strontium metasilicate (SrSiO$_{3}$) [Pm$\bar{3}$m, cubic], uniaxially strained by -2.4% along [110] | LDA | cell volume per atom: 9.5 Å³ per atom [measured: unstrained SrSiO3 (C2/c): volume 14.92 Å³/atom (293 K, diffraction)]
PdSr$_{3}$As$_{4}$ [Immm, orthorhombic] | PET-OMAD-S (machine-learned potential) | cell volume per atom: 26.4 Å³ per atom
Ga$_{2}$Al$_{2}$Ti$_{2}$Lu [Imm2, orthorhombic] | r2SCAN+SOC | cell volume per atom: 17.4 Å³ per atom
TaFePtPd [I-4m2], -2% biaxial strain in the (001) plane | MS1 | cell volume per atom: 14.2 Å³ per atom